crystal & symmetry & case & measured & functional & remark & result \\
\hline
Eu2Rh11H6 & P4/mmm & - & - & r²SCAN & the magnetic order is undecided & largest atomic moment 6.66 μB; magnetisation 0.63 T; size of the spin polarisation at Fermi level 25 %; lead of parallel spins over the best other order 2 meV per magnetic atom \\
Th$_{2}$GeO$_{6}$ & C2/c, #15 & - & - & r²SCAN & - & net moment 0.00 μB/atom \\
LiBPO$_{4}$F & Cc, #9 & - & - & evGW0 from PBE & - & least direct gap by evGW0 11.13 eV \\
PdVSiO$_{5}$ & Cmme, #67 & - & - & r2SCAN+U & - & net moment 0.00 μB/atom \\
HfFe4Sn & F-43m & - & - & r²SCAN & - & volume 14.7 Å³/atom \\
Rb$_{2}$MnAuF$_{8}$ & C2/m, #12 & - & - & r2SCAN+U+rVV10 & - & largest atomic moment 3.22 μB; magnetisation 0.00 T; lead of parallel spins over the best other order -4 meV per magnetic atom \\
TlF2 & C2/c & - & - & r2SCAN+rVV10 & - & net moment 0.00 μB/atom \\
YbCl$_{2}$ & Pbca, #61 & - & formation enthalpy -191.1 kcal/mol (298 K) & r²SCAN & - & energy of formation -2.62 eV/atom \\
MnOsF$_{6}$ & R-3, #148 & - & - & r²SCAN & - & volume 13.4 Å³/atom \\
NbSCl & R3m, #160 & gap: HSE06, wavelength: 589, thickness: 500 & - & r2SCAN with independent particles and HSE06's gap, at long wavelengths & - & long-wave refractive index by independent particles 3.20; long-wave birefringence by independent particles 0.206 \\
Sr$_{2}$Cu(SeO$_{3}$)$_{2}$Cl$_{2}$ & P2$_{1}$/c, #14 & - & - & r²SCAN & - & energy of formation -1.77 eV/atom \\
LiCdAlF6 & R-3 & - & - & HSE & - & computed band gap 7.23 eV \\
TiNbMoAl & F-43m, #216 & - & TiNbMoAl (bcc, Im-3m): density 6.5 g/cm³ & GGA-PBE & - & density 6.64 g/cm³; energy above competing phases 47 meV/atom; cohesive energy 5.74 eV/atom; states at Fermi level 0.18 per eV per atom \\
GaHCl$_{2}$ & C2/c, #15 & - & volume 22.85 Å³/atom (143 K, diffraction) & r2SCAN+D4 & - & volume 22.3 Å³/atom \\
FeP2S2 & P21/c & - & - & HSE & - & computed band gap 1.73 eV \\
B2 GdRh & - & - & GdRh (phase not stated): saturation moment per atom 3.3 μB (4.2 K) & r²SCAN & - & largest atomic moment 7.08 μB; magnetisation 1.98 T; size of the spin polarisation at Fermi level 1 %; lead of parallel spins over the best other order 12 meV per magnetic atom \\